Calculated properties

- monoclinic VKRbF6 (space group P21, monoclinic): PBE+U volume 17.1 Å³ per atom
- TiHfCN (space group R-3m): DFT-PBEsol volume 10.8 Å³ per atom
- rhombohedral RuBiO3 (space group R3c, rhombohedral), under biaxial strain of -1.2% in the (0001) plane: PET-OMAD-S (machine-learned potential) volume 11.7 Å³ per atom
- Ta2Nb2TiC5 (space group Cm), -2.4% biaxial strain in the (010) plane: PET-OMAD-S (machine-learned potential) volume 10.5 Å³ per atom
- ferroelectric TaLiO3, under biaxial strain of -3% in the (0001) plane: PET-OMat-S (machine-learned potential) volume 10.4 Å³ per atom [expt.: unstrained TaLiO3 (R3c): volume 10.57 Å³/atom (293 K, diffraction)]
- orthorhombic SnTiS4 (space group Imma, orthorhombic): SevenNet-l3i5 (machine-learned potential) volume 22.6 Å³ per atom
- Pb2ZrSnSe6 (space group Cm): DFT-r2SCAN volume 33.9 Å³ per atom
- brownmillerite In2Sr2O5, ε_[001] = -3%, uniaxial: SevenNet-l3i5 (machine-learned potential) volume 16.0 Å³ per atom [expt.: unstrained In2Sr2O5 (Ima2): volume 15.46 Å³/atom (diffraction)]
- rutile NbO2 (space group P42/mnm): DFT-PBEsol volume 11.6 Å³ per atom [expt.: NbO2 (I41/a): volume 11.69 Å³/atom (diffraction)]
- orthorhombic Mo3W4 (space group Fmmm, orthorhombic): DFT-PBEsol volume 15.6 Å³ per atom
- ZnTe (space group Cmcm): DFT-PBEsol volume 22.9 Å³ per atom [expt.: ZnTe (F-43m): volume 28.22 Å³/atom (diffraction)]
- orthorhombic Ag3Cl2Br (space group Immm, orthorhombic): GFN1-xTB (tight binding) volume 22.9 Å³ per atom
- Ru5Rh (space group P-6m2): PET-OMat-S (machine-learned potential) volume 13.8 Å³ per atom
- InGa3Se2S2 (space group P3m1), -1.5% biaxial strain in the (0001) plane: PBE+D3(BJ) volume 23.8 Å³ per atom
- rhombohedral CdZnCa8O10 (space group R-3m, rhombohedral): DFT-PBE volume 13.7 Å³ per atom
- NiCo9Al2 (space group P-3m1), at 2.5 GPa: EAM (force field) volume 11.6 Å³ per atom
- Sn2SiGeO8 (space group Immm): PET-MAD-S 1.6 (machine-learned potential) volume 10.3 Å³ per atom
- 2H-AlP: PET-MAD-S 1.6 (machine-learned potential) volume 20.6 Å³ per atom
- cubic PbCsF3: PET-MAD-S 1.6+D3(BJ) (machine-learned potential) volume 22.3 Å³ per atom [expt.: volume 21.77 Å³/atom (diffraction)]
- monoclinic AlI (space group C2/m, monoclinic): rev-vdW-DF2 volume 31.4 Å³ per atom
- orthorhombic PtCoRuSi6 (space group Cmcm, orthorhombic): DFT-PBE volume 14.7 Å³ per atom
- monoclinic Al3MgB8 (space group C2/m, monoclinic): DFT-r2SCAN volume 8.6 Å³ per atom
- orthorhombic Ta2Sn2Pb4O13 (space group Imm2, orthorhombic): MACE-MPA-0 (machine-learned potential) volume 14.8 Å³ per atom
- tetragonal Hg3BN3 (space group P4/mmm, tetragonal): PET-OMat-S (machine-learned potential) volume 15.1 Å³ per atom
- wurtzite GaAs, ε_[1-100] = -2.4%, uniaxial: DFT-PBEsol volume 22.7 Å³ per atom [expt.: unstrained GaAs (F-43m): volume 22.59 Å³/atom (diffraction)]
- orthorhombic Ta2SrBaO6 (space group Amm2, orthorhombic): MACE-MPA-0 (machine-learned potential) volume 13.9 Å³ per atom
- orthorhombic TiSi2O6 (space group C222, orthorhombic), under biaxial strain of -1.2% in the (100) plane: rigid-ion Morse (force field) volume 15.3 Å³ per atom
- rhombohedral CdPbTe2 (space group R-3m, rhombohedral): DFT (LDA) volume 29.1 Å³ per atom
- tetragonal Al2CuCoRu2 (space group P4/mmm, tetragonal): DFT-PBE volume 12.8 Å³ per atom
- SnWO5 (space group Pm), -1.2% uniaxial strain along [100]: DFT-PBE volume 13.7 Å³ per atom
- rock-salt LaAs (space group Fm-3m, cubic), under biaxial strain of +3% in the (001) plane: vdW-DF-cx volume 30.6 Å³ per atom [expt.: unstrained LaAs (Fm-3m): volume 29.09 Å³/atom (diffraction)]
- CuPt-ordered GaInSb2 (space group R3m, rhombohedral): DFT-PBE volume 33.3 Å³ per atom